DFT results

We ran DFT-PBEsol on hafnon (HfSiO₄) (-3% uniaxial strain along [110]) and found that its cell volume per atom is 10.7 A^3/atom. In the lab, unstrained HfSiO4 (I41/amd) shows a volume of 10.73 Å³/atom (diffraction).
When Al₃BP₃Sb [P3m1] (at 4 GPa) is calculated with PET-OMat-S (machine-learned potential), the lowest ω_opt(Γ) (< 0 if imaginary) is 56.39 1/cm.
When Ca₂Pt₃Sn [R-3m] is calculated with MS2, the average DOS within approximately ±0.2 eV of the Fermi level is 0.452 states/eV per atom.
When Ti₄MoCo₃ [P4/mmm] is calculated with EAM (force field), the B_0 is 136 GPa.
When KGaSSe [R3m] is calculated with rVV10, the theoretical bandgap energy is 0.91 eV.
When VMoO₅ [P4/n] is calculated with DFT (LDA), the average DOS within approximately ±0.4 eV of the Fermi level is 0.230 states/eV per atom, the spin polarization ratio near the Fermi energy is 23.45 % and the highest spin magnetic moment among all atomic sites is 0.629 μB. Measurements on it find an ordered moment of 0.41 μB (for V, 2 K, neutron powder diffraction).
We ran BEEF-vdW on Pb3CdTe4 [Pmmm] (remark: without LO-TO splitting) and found that its ω_max(Γ) is 108 1/cm.
When Cd3Sn3S4Se2 [P3m1] is calculated with DFT-PBEsol, the lowest ω_opt(Γ) (< 0 if imaginary) is 38.24 1/cm.